With r²SCAN, we obtain for the LiHfPtAl(110) surface (F-43m) an E_surf of 1.93 J m⁻².
With an optimally tuned hybrid (PBE-based, with a spin-orbit correction), we obtain for K2SnSi3O9 (R3) a calculated lowest direct band gap minus fundamental band gap from the optimally tuned hybrid of 0.06 eV.
In the lab, ZrO2 (Fm-3m) shows a volume of 10.99 Å³/atom (diffraction). Calculations on cubic zirconium(IV) oxide with r²SCAN yield a mean atomic volume of 11.0 Å3/atom.
Calculations on MgCrN2 (R-3m) with r²SCAN yield a largest atomic magnetic moment of 1.89 Bohr magnetons, a volume magnetization μ0M of 0.63 T, a magnitude of the spin polarization at the Fermi level of 100 % and a ferromagnetic stabilization energy relative to the lowest competing magnetic order of 10 meV per magnetic atom.
Calculations on Na4RuO4 (I4/m) with r²SCAN yield a D_calc of 3.61 g/cm³ and an energy relative to competing phases of 45 meV per atom.
Calculations on CuMgAlTe3 (C222_1) with r2SCAN+rVV10 yield a mean atomic volume of 29.0 Å3/atom.
With r²SCAN, we obtain for Na2ZnOF2 (Cmc2_1) a heat of formation of -2.33 eV/atom.
With r2SCAN+rVV10 fit to orders, Monte Carlo, we obtain for Cr2Se2S (C2/c) a TC (energy-mapping method) of 296 K.
With HSE06, we obtain for Zn2Ga2AlAs3S2 (R3m) a mean atomic volume of 21.9 Å3/atom.
With HSE06+D3, we obtain for MnSnVO6 (P2/c) (remark: the magnetic order is undecided) a net magnetic moment μ of 0.11 μB/atom.
Experiment gives HgSe (F-43m) a bulk modulus of 48.3 GPa. Calculations on wurtzite mercury(II) selenide with r2SCAN+rVV10 yield a compression modulus of 53 GPa.
With HSE06, we obtain for MgZnSe2 (P3m1) a calculated smallest valence-to-conduction band separation at the same k-point of 2.29 eV, a D_calc of 4.53 g/cm³ and an energy relative to competing phases of 95 meV per atom.
Calculations on PtO(NO3)2 (I-4) with r2SCAN+rVV10 yield a D_calc of 3.88 g/cm³, an energy relative to competing phases of 93 meV per atom and a cohesive energy of the solid of 3.82 eV/atom.
Calculations on the LuCoC(211) surface (P4/mmm) with r²SCAN yield an E_surf of 2.01 J m⁻².
Calculations on LaBiSbO6 (C2/c) with r2SCAN+rVV10 yield a calculated smallest valence-to-conduction band separation at the same k-point of 2.14 eV.
Calculations on the Hf2V2C3(001) surface (C2/m) with r²SCAN yield a WF of 3.99 eV.
Calculations on ErFe3N4 (Cm) with r²SCAN (remark: 4f moments left out) yield a largest atomic magnetic moment of 3.24 Bohr magnetons, a volume magnetization μ0M of 0.00 T, a magnitude of the spin polarization at the Fermi level of 0.00 % and a ferromagnetic stabilization energy relative to the lowest competing magnetic order of -552 meV per magnetic atom.
With r²SCAN, we obtain for Pt2ZnGa (I4/mmm) a compression modulus of 194 GPa.
Calculations on NiSb2O6 (P42/mnm) with r2SCAN+U yield a D_calc of 6.58 g/cm³ and an energy relative to competing phases of -163 meV per atom.
With r2SCAN+U, we obtain for Co2O(PO4) (I4_1/amd) a calculated VBM–CBM gap of 0.00 eV.
Calculations on Zr2WN4 (P6_3/m) with r²SCAN yield a mean atomic volume of 12.2 Å3/atom.
Calculations on CmPS3 (P-1) with HSE06+D3 yield a mean atomic volume of 23.2 Å3/atom.
With HSE06, we obtain for quartz-type boron orthophosphate a net magnetic moment μ of 0.00 μB/atom.
Calculations on silver metagermanate (Cmc2_1) with r²SCAN yield a heat of formation of -0.92 eV/atom.
With r2SCAN+rVV10, we obtain for In3NbS6 (Cm) a net magnetic moment μ of 0.00 μB/atom.
With r2SCAN+U, we obtain for CaCu3GeTc3O12 (R-3) a magnetisation with non-collinear order allowed of 0.06 T and a resultant moment per magnetic site with spin orientations relaxed of 0.17 Bohr magnetons.
With r2SCAN+U, we obtain for PdTiO2 (Cmcm) a heat of formation of -2.34 eV/atom.
With r2SCAN+rVV10, we obtain for Lu2In3P5 (Pm) a mean atomic volume of 23.6 Å3/atom.
With r2SCAN+rVV10, we obtain for Hg3(BH4)2Te2 (C2) a net magnetic moment μ of 0.00 μB/atom.
With r²SCAN, we obtain for BaSr2Tc2O7 (I4/mmm) a D_calc of 6.28 g/cm³, an energy relative to competing phases of -4 meV per atom and a cohesive energy of the solid of 5.71 eV/atom.
With r2SCAN+rVV10, we obtain for V2Bi (I4/mmm) a heat of formation of 0.03 eV/atom.
With r2SCAN+rVV10, we obtain for TaC2O6 (P-1) a heat of formation of -1.97 eV/atom.